Calculated properties

Formula	Space group	System	Functional	Average volume per atom [Å3/atom]	expt.
Zn2SeS	P-4m2	3 + 3 superlattice	DFT-HSE06	22	-
SrLaAu4Sn4	P4mm	1 + 1 superlattice	DFT-PBEsol	24	-
antiperovskite Ca3SnO	Pm-3m	-	DFT-PBEsol	22	volume = 22.59 Å³/atom (diffraction)
yttrium scandium nitride (YScN<sub>2</sub>)	P4/mmm	superlattice, 1/1 stacking	PET-OMat-S (machine-learned potential)	13	-